{"formula": "Ni2Cu3(001) slab", "sg": "C2/m", "case": "11.8 Å thick film", "xc": "r2SCAN", "electron work function [eV]": 4.52}
{"formula": "graphite (C)", "sg": "P63/mmc", "case": "two-dimensional structure, 1 ML", "xc": "LDA", "remark": "doubtful", "electron work function [eV]": 4.48, "measured": "C (graphene, P63/mmc): work function 4.34 eV (monolayer, film)"}
{"formula": "Bi2Sb2SeSTe4", "case": "substitutional Pb impurity at the Sb site (site 2 of 2) in a sheet, sublattice concentration 1/4", "xc": "LAK", "remark": "doubtful", "electron work function [eV]": 6.15}
{"formula": "Hf3CoPd2Ge3(010) slab", "sg": "Amm2", "case": "5.9 Å thick film", "xc": "r2SCAN", "electron work function [eV]": 3.57}
{"formula": "Sn2Si3CGe4(010) slab", "sg": "Cm", "case": "7.8 Å thick film", "xc": "PW91", "electron work function [eV]": 4.46}
{"formula": "Au(001) slab", "case": "8.3 Å thick film", "xc": "PBE", "electron work function [eV]": 5.07, "measured": "work function 5.47 eV (fcc, single crystal, (001) face)"}
{"formula": "TiSi", "case": "(110) film, about 7 Å thick", "xc": "PBE", "electron work function [eV]": 4.45}
{"formula": "TiSi2", "case": "(001) slab, roughly 7 Å in thickness, outermost Si sites occupied by Mo", "xc": "PBEsol", "electron work function [eV]": 4.78}
{"formula": "ZrBrCl(100) slab", "sg": "P4/nmm", "case": "9.3 Å thick film", "xc": "PBE", "electron work function [eV]": 3.73}
{"formula": "NbP(110) slab", "sg": "I41md", "case": "4.7 Å thick film", "xc": "PBE", "electron work function [eV]": 4.69}
{"formula": "KHg2", "sg": "Imma", "case": "(100) surface, 5.1 Å film", "xc": "PBEsol", "electron work function [eV]": 2.93}
{"formula": "NiSi", "case": "(001) film, about 11 Å thick", "xc": "PBEsol", "electron work function [eV]": 4.47}
{"formula": "CoNiSi4(100) slab", "sg": "C2/m", "case": "12.3 Å thick film", "xc": "PBE", "electron work function [eV]": 4.88}
{"formula": "CrB-type CaSi(100) slab", "case": "6.7 Å thick film", "xc": "LDA", "electron work function [eV]": 3.58}
{"formula": "ZrSiS(100) slab", "sg": "P4/nmm", "case": "8.8 Å thick film", "xc": "PBE", "electron work function [eV]": 4.48}
{"formula": "Mn3Zn2Al(110) slab", "sg": "P4/mmm", "case": "3.9 Å thick film", "xc": "PBE", "electron work function [eV]": 4.26}
{"formula": "NiAs-type MoN", "sg": "P63/mmc", "case": "(10-10) surface, 7.5 Å film", "xc": "PBE", "electron work function [eV]": 3.64, "measured": "MoN (phase not stated): work function 5.33 eV (capacitor top electrode material)"}
{"formula": "WPtNi(100) slab", "sg": "Imm2", "case": "5.4 Å thick film", "xc": "LDA", "electron work function [eV]": 5.24}
{"formula": "SnIn(010) slab", "sg": "C2/m", "case": "8.4 Å thick film", "xc": "r2SCAN", "electron work function [eV]": 4.01}
{"formula": "PtTe2", "sg": "P-3m1", "case": "(10-10) surface, 10.5 Å film", "xc": "PBE", "electron work function [eV]": 4.82, "measured": "PtTe2 (1T, P-3m1): work function 4.65 eV (single crystal, (001) face, ultraviolet photoelectron spectroscopy)"}
{"formula": "Cu3Sn(0001) slab", "sg": "P63/mmc", "case": "8.6 Å thick film", "xc": "PBE", "electron work function [eV]": 4.41}
{"formula": "VSiC2(11-20) slab", "sg": "P3m1", "case": "4.7 Å thick film", "xc": "PBE", "electron work function [eV]": 4.58}
{"formula": "D019 Zr3Al(0001) slab", "case": "5.0 Å thick film", "xc": "AM05", "electron work function [eV]": 3.57}
{"formula": "W2AlN", "sg": "P63/mmc", "case": "(10-10) surface, 12.3 Å film", "xc": "PBE", "electron work function [eV]": 4.42}
{"formula": "Ni3S2", "case": "(10-11) slab, roughly 12 Å in thickness, outermost Ni sites occupied by Ga", "xc": "AM05", "electron work function [eV]": 4.14}
{"formula": "Ir2P(111) slab", "sg": "Fm-3m", "case": "12.9 Å thick film", "xc": "LDA", "electron work function [eV]": 5.31}
{"formula": "rock-salt HfC", "sg": "Fm-3m", "case": "(001) surface, 4.7 Å film", "xc": "RPBE", "electron work function [eV]": 2.94, "measured": "HfC (Fm-3m): work function 3.47 eV (298 K)"}
{"formula": "PdTe2", "case": "(10-10) slab, approximately 11 Å thick", "xc": "PBE", "electron work function [eV]": 4.84}
{"formula": "RuIrGe2(010) slab", "sg": "Pmn21", "case": "11.8 Å thick film", "xc": "PBEsol", "electron work function [eV]": 4.80}
{"formula": "CdI2-type TiTe2", "case": "two-dimensional structure, 2 monolayers", "xc": "LDA", "electron work function [eV]": 5.09, "measured": "TiTe2 (1T-CdI2 type, P-3m1): work function 5.5 eV ((001) face, very-low-energy electron diffraction)"}
{"formula": "Cu2HfP2(0001) slab", "sg": "P-3m1", "case": "18.3 Å thick film", "xc": "LDA", "electron work function [eV]": 4.79}
{"formula": "L12 TiPd3(111) slab", "sg": "Pm-3m", "case": "8.9 Å thick film", "xc": "PBE", "electron work function [eV]": 4.80}